Ca3PdN (Pm-3m, No. 221), (100) slab; r2SCAN; γ_surf 0.71 J/m²
alpha-PdBi2 (C2/m); PBEsol; cell volume per atom 24.8 Å³/atom [lab value: volume 24.95 Å³/atom (diffraction)]
TlSr16Sc15O40 (Cm); HSE06; computed minimum direct band gap 4.39 eV; computed E_g (with SOC) 4.37 eV
Nd5AgSe8 (I-4, No. 82), (100) slab; r2SCAN+rVV10; γ_surf 0.93 J/m²
UAlGe2 (P4/mmm, No. 123); r2SCAN; average vacancy-set energy 1.21 eV
Ti3Cu2 (I4/mmm, No. 139); r2SCAN+rVV10; cell volume per atom 14.6 Å³/atom
Cs2Te3 (Cmc21, No. 36); r2SCAN+rVV10; net magnetization 0.00 Bohr magnetons per atom
V4Al5 (C2/m, No. 12); r2SCAN; G 85 GPa; elastic modulus (E) 206 GPa